{"formula": "MnFe3Te4", "sg": "P-42m, tetragonal", "xc": "SevenNet-0 (machine-learned potential)", "mean atomic volume [Å3/atom]": 27}
{"formula": "ZrTe", "sg": "P63mc, hexagonal", "xc": "vdW-DF-cx", "mean atomic volume [Å3/atom]": 28, "experiment": "ZrTe (P-6m2): volume 23.63 Å³/atom (diffraction)"}
{"formula": "HfV2Ta6C6", "sg": "Immm, orthorhombic", "case": "under biaxial strain of -1.2% in the (010) plane", "xc": "r2SCAN meta-GGA", "mean atomic volume [Å3/atom]": 12}
{"formula": "Ga6P2AsSb3", "sg": "P3m1, trigonal", "xc": "vdW-DF-C09", "mean atomic volume [Å3/atom]": 25}
{"formula": "Hf2MgSi2", "sg": "Immm, orthorhombic", "xc": "DFT (PBEsol)", "mean atomic volume [Å3/atom]": 17}
{"formula": "SrZn4Ge3", "sg": "P4/mmm, tetragonal", "xc": "HSE12s+SOC", "mean atomic volume [Å3/atom]": 20}
{"formula": "ScAgCu4", "sg": "F-43m, cubic", "xc": "HSE06 hybrid DFT", "mean atomic volume [Å3/atom]": 14}
{"formula": "BaMgSi", "sg": "P63/mmc", "xc": "MACE-MPA-0 (machine-learned potential)", "mean atomic volume [Å3/atom]": 30, "experiment": "BaMgSi (P4/nmm): volume 27.88 Å³/atom (diffraction)"}
{"formula": "KMg4Bi3", "sg": "P4/mmm, tetragonal", "xc": "TM", "mean atomic volume [Å3/atom]": 31}
{"formula": "Ni6HfGe4", "sg": "P-6m2, hexagonal", "xc": "DFT (PBEsol)", "mean atomic volume [Å3/atom]": 13}
{"formula": "PdHF6", "sg": "C2/m, monoclinic", "case": "under biaxial strain of -0.75% in the (001) plane", "xc": "rev-vdW-DF2", "mean atomic volume [Å3/atom]": 12}
{"formula": "Ni3Sb4", "sg": "C2/m, monoclinic", "xc": "N12", "mean atomic volume [Å3/atom]": 18}
{"formula": "Sr2In6Pb", "sg": "P-3m1, trigonal", "xc": "DFT (PBEsol)", "mean atomic volume [Å3/atom]": 29}
{"formula": "Fe3Al", "sg": "Fm-3m, cubic", "xc": "DFT (PBEsol)", "mean atomic volume [Å3/atom]": 11}
{"formula": "Ba2Cu2Cd2S5", "sg": "C2/m, monoclinic", "xc": "PBEsol+D3(BJ)", "mean atomic volume [Å3/atom]": 21}
{"formula": "CaLaAl4", "sg": "F-43m, cubic", "xc": "mBEEF", "mean atomic volume [Å3/atom]": 22}
{"formula": "Sc2NAs", "sg": "R-3m, rhombohedral", "xc": "DFT (PBEsol)", "mean atomic volume [Å3/atom]": 15}
{"formula": "Ca3PbH2", "sg": "Cmcm, orthorhombic", "xc": "r2SCAN meta-GGA", "mean atomic volume [Å3/atom]": 22, "experiment": "volume 22.45 Å³/atom (296 K, diffraction)"}
{"formula": "Cs6AgAuS2", "sg": "P-6m2, hexagonal", "xc": "AM05", "mean atomic volume [Å3/atom]": 53}
{"formula": "RuIrCo", "sg": "P3m1", "case": "at 4 GPa", "xc": "PET-OMat-S (machine-learned potential)", "mean atomic volume [Å3/atom]": 13}
{"formula": "BaSrZnP2", "sg": "Cmc21, orthorhombic", "xc": "r2SCAN meta-GGA", "mean atomic volume [Å3/atom]": 27}
{"formula": "Ta3Cr5", "sg": "Cmmm", "case": "+3% uniaxial strain along [010]", "xc": "DFT (PBEsol)", "mean atomic volume [Å3/atom]": 14}
{"formula": "LuScNb2Si2", "sg": "Ima2, orthorhombic", "xc": "DFT (PBEsol)", "mean atomic volume [Å3/atom]": 19}
{"formula": "CdZn2SeTe2", "sg": "P3m1, trigonal", "case": "-0.75% uniaxial strain parallel to [11-20]", "xc": "r2SCAN meta-GGA", "mean atomic volume [Å3/atom]": 29}